{"compound": "MgTe", "space_group": "F-43m", "method": "AFQMC", "mean atomic volume [A^3/atom]": 33.4, "experiment": "MgTe (P63mc): volume = 32.42 Å³/atom (diffraction)"}
{"compound": "Al3PAs2", "space_group": "I-4m2", "method": "PBEsol", "mean atomic volume [A^3/atom]": 22.0}